HSE06@PBE predicts that Cd2MgPAs in P3m1 (remark: doubtful: the step to a band edge, which was taken from another method's bands, may not hold here) has a theoretical smallest direct gap of 0.873 eV.

PBE+D3(BJ) gives the MgSiSb2(010) surface in Pna2_1 (4.5 Å thick) a theoretical smallest direct gap of 0.846 eV.

HSE gives the (11-20) surface of Sn2STe in R-3m (8.5 Å film) a theoretical smallest direct gap of 1.152 eV.

GGA-PBE predicts that Sb2S3 in R-3m has a theoretical smallest direct gap of 0.199 eV. Experiment gives Sb2S3 (Pnma) a smallest direct gap of 1.72 eV (single crystal, direct, optical absorption).

GGA-PBE predicts that FeMg2SrH8 in P-3m1 has a theoretical smallest direct gap of 1.809 eV.

r²SCAN gives a (110)-oriented film of Ge2N2O (around 9 angstroms thick, outermost nitrogen swapped out for antimony) a theoretical smallest direct gap of 1.171 eV.

GGA-PBEsol predicts that GeSiO4 in C2/m has a theoretical smallest direct gap of 4.324 eV.

GGA-PBE predicts that the ZnMgO2(100) surface in Pmn2_1 (6.6 Å thick) has a theoretical smallest direct gap of 2.229 eV. In experiments on ZnMgO2 (alloy, P63mc), the band gap is 4.5 eV (film).

GGA-PBEsol gives NbGaO4 in C2/m a theoretical smallest direct gap of 3.839 eV.

HSE06@PBE predicts that the LiAgCl2(10-10) surface in R-3m (5.4 Å thick) has a theoretical smallest direct gap of 3.986 eV.

HSE03 predicts that InScN2 in P4/mmm has a theoretical smallest direct gap of 1.604 eV.

PBEsol0 gives Bi2Te3 in R-3m a theoretical smallest direct gap of 1.071 eV. Experiment gives it a smallest direct gap of 0.18 eV.

GGA-PBEsol gives Pb2SSe in P3m1 a theoretical smallest direct gap of 1.056 eV. In experiments on PbS0.5Se0.5 (alloy, Fm-3m), the band gap is 0.33 eV (300 K).

WC predicts that the SnSiGe2(11-20) surface in R3m (8.2 Å layer with hydrogen surface passivation) has a theoretical smallest direct gap of 1.209 eV.

HSE predicts that a (110)-oriented surface of orthorhombic tridymite (SiO2) in C222_1 (4.4 Å thick) has a theoretical smallest direct gap of 7.270 eV. Experimentally, bulk SiO2 (P42/mnm) has an optical gap of 8.75 eV (single crystal, 290 K, optical absorption threshold).

HSE03 gives a sheet of WMoS2Se2 in Cm (3 layers) a theoretical smallest direct gap of 1.759 eV. As measured, WMoS2Se2 (alloy, P63/mmc) has an optical gap of 1.74 eV (nanostructure, UV-Vis absorbance).

HSE03 predicts that the Zn2STe(11-20) surface in P3m1 (8.1 Å thick) has a theoretical smallest direct gap of 2.762 eV.

HSE06@PBE gives the (10-11) surface of lonsdaleite (C) in P63/mmc (12.5 Å film, hydrogen-capped) a theoretical smallest direct gap of 2.896 eV. Experimentally, bulk C (Fd-3m) has a smallest direct gap of 7.3 eV (ultraviolet reflectance with Kramers-Kronig analysis).

HSE gives the Zn2SeTe(11-20) surface in R3m (6.2 Å thick) a theoretical smallest direct gap of 2.721 eV. Experimentally, bulk ZnSe0.5Te0.5 (alloy, F-43m) has a band gap of 2.3 eV.

HSE06@PBE gives Zn3MgO4 in Amm2 a theoretical smallest direct gap of 3.108 eV. In experiments on Mg0.25Zn0.75O (alloy, wurtzite, P63mc), the band gap is 3.8 eV (film, 300 K, optical absorption).

revPBE gives the zinc-blende CdTe(110) surface (4.7 Å thick) a theoretical smallest direct gap of 2.229 eV. As measured, bulk CdTe (cubic, F-43m) has a band gap of 1.45 eV.

GGA-PBEsol gives the AlKF4(100) surface in I-4m2 (7.3 Å thick) a theoretical smallest direct gap of 6.551 eV.

GGA-PBE gives the Ag2O3(010) surface in Fdd2 (9.7 Å thick) a theoretical smallest direct gap of 0.329 eV.

GGA-PBE gives Li2TaNbO6 in R-3 a theoretical smallest direct gap of 3.100 eV.